Calculated properties

We ran DFT (r2SCAN) on a chemically disordered alloy of ZrTiSi (Zr fraction 0.5) (space group No. 62) and found that its formation energy is -0.85 eV per atom. When a random alloy of NiAl0.733Sc0.267 (space group Pm-3m) is calculated with DFT (r2SCAN), the formation energy is -0.60 eV per atom. When Cs2Ni(NO3)4 (space group No. 2) is calculated with r2SCAN+U, the formation energy is -0.90 eV per atom. When a chemically disordered alloy of Si0.967Nb0.033C (space group No. 216) is calculated with DFT (r2SCAN), the formation energy is -0.24 eV per atom. We ran r2SCAN+U on a random alloy of Zn0.25Mn0.75V2O4 (space group I41/a) and found that its formation energy is -2.40 eV per atom. When Nb5Se2 (space group No. 139) is calculated with r2SCAN+rVV10, the formation energy is -0.53 eV per atom. We ran DFT (r2SCAN) on CuTa2(P2O7)3 (space group P21/c) and found that its formation energy is -2.42 eV per atom. We ran DFT (r2SCAN) on tetragonal BaMoO4 and found that its formation energy is -2.76 eV per atom. In the lab, it shows a formation enthalpy of -1550 kJ/mol, or -2.67 eV/atom (scheelite, tetragonal, powder, 298.15 K, solution calorimetry). We ran r2SCAN+rVV10 on SnTaSe4 (space group C2/c) and found that its formation energy is -0.58 eV per atom. When a random alloy of Cu2HgSiSeS3 (space group Pmn21) is calculated with DFT (r2SCAN), the formation energy is -0.45 eV per atom. When SnSeS (space group No. 31) is calculated with r2SCAN+rVV10, the formation energy is -0.48 eV per atom. When a chemically disordered alloy of GaPAs (As fraction 0.509) (space group No. 216) is calculated with DFT (r2SCAN), the formation energy is -0.48 eV per atom. When a chemically disordered alloy of (Lu0.75Bi0.25)2Ru2O7 (space group No. 227) is calculated with DFT (r2SCAN), the formation energy is -2.12 eV per atom. When a chemically disordered alloy of Ir0.746Cu0.254 (space group No. 225) is calculated with DFT (r2SCAN), the formation energy is 0.08 eV per atom. We ran DFT (r2SCAN) on a chemically disordered alloy of (Ag0.7335Cu0.2665)2ZnSnS4 (space group No. 121) and found that its formation energy is -0.49 eV per atom. We ran DFT (r2SCAN) on Ta4C3N (space group No. 221) and found that its formation energy is -0.77 eV per atom. When AgAuBr2Cl2 (space group No. 15) is calculated with r2SCAN+rVV10, the formation energy is -0.43 eV per atom. When eulytine (Bi4Si3O12) is calculated with DFT (r2SCAN), the formation energy is -2.18 eV per atom. We ran r2SCAN+rVV10 on a chemically disordered alloy of As2Te2.222Se0.778 (space group No. 12) and found that its formation energy is -0.03 eV per atom. When a random alloy of Zr2Si0.25Rh0.75 (space group I4/mcm) is calculated with DFT (r2SCAN), the formation energy is -0.63 eV per atom. When YPtGa (space group No. 62) is calculated with DFT (r2SCAN), the formation energy is -1.20 eV per atom. When a chemically disordered alloy of MgGe0.125Si0.875As2 (space group No. 122) is calculated with DFT (r2SCAN), the formation energy is -0.41 eV per atom. When AgCuNi2F8 (space group Cmmm) is calculated with DFT (r2SCAN), the formation energy is -1.89 eV per atom. When Sc6FeTe2 (space group No. 189) is calculated with DFT (r2SCAN), the formation energy is -0.65 eV per atom.